compound  symmetry  case  method  remark  theoretical band gap [eV]  measured
In16OsNb15O48  R3  -  r²SCAN+rVV10  -  0.0  -
Mg3TeO6  R-3  -  DD-r²SCANH with spin-orbit coupling  -  7.0  -
tristrontium tungstate  P21/c  -  HSE06  -  4.6  -
LiTa3O8  P21/c  -  HSE06  -  5.2  -
CuNbO3  C2/m  -  HSE06  -  2.2  band gap = 2.0 eV (approximate value)
HgBeTe2  I-42d  -  HSE06  -  1.9  -
ordered ZnSiSb0.5As1.5  C2  -  r²SCANh  -  1.5  -
MoMn2B4  Immm  -  r2SCAN  -  0.0  -
Fe7Co4Ga  P-1  -  r2SCAN  -  0.0  -
GeSbTe3  R-3  -  HSE06  -  0.5  -
BaLaCuTe3  Pnma  no spin  r2SCAN  -  0.8  -
Cu2GeSe2S  Cc  -  HSE06  -  0.7  -
PbSn(BO3)2  R-3  -  HSE06  -  4.9  -
GeSi2O6  C2  -  r2SCAN  -  5.6  -
Ca3Al8IrO16  Cm  -  r2SCAN  -  1.9  -
Fe64Si63Sb  Pm-3m  no spin  r2SCAN  -  0.0  -
titanium oxide sulfate  C2/c  -  HSE06  -  4.3  -
Ca3Mg9Al8Si12O48  C2  -  r2SCAN  -  6.0  -
manganese(III) oxychloride  P21/m  -  HSE06  -  2.3  -
Ba2ZnSe3  Pnma  -  HSE06  -  2.6  -
K2CaBr4  Pbam  -  G0W0 with spin-orbit coupling  -  7.1  -
hexaindium heptasulfide  P21/m  -  DD-r²SCANH with spin-orbit coupling  -  0.8  band gap = 0.64 eV (single crystal, electrical conductivity and Hall coefficient against temperature)
NdGaTe2  P21/m  -  HSE06  4f levels left out  1.3  -
Cu2WO4  P-1  -  HSE06  -  2.4  Cu2WO4 (P1): band gap = 1.97 eV (powder, diffuse reflectance)